Computed values

We ran WC on Cs2IBr (Fm-3m) and found that its formation energy is -2.02 eV/atom.
In the lab, Cu2ZnSnS4 (I-4) shows a formation enthalpy of -467.6 kJ/mol. When stannite-type CZTS is calculated with MACE-MPA-0+D3(BJ) (machine-learned potential), the formation energy is -0.52 eV/atom.
When In2Te3 (F-43m) is measured, the formation enthalpy is -191.6 kJ/mol (298.15 K). We ran PBE+D3(BJ) on indium(III) telluride (In2Te3) (No. 12) and found that its formation energy is -0.20 eV/atom.
We ran PET-OMat-S (machine-learned potential) on SnSi5C3Ge3 (No. 6) and found that its formation energy is 0.32 eV/atom.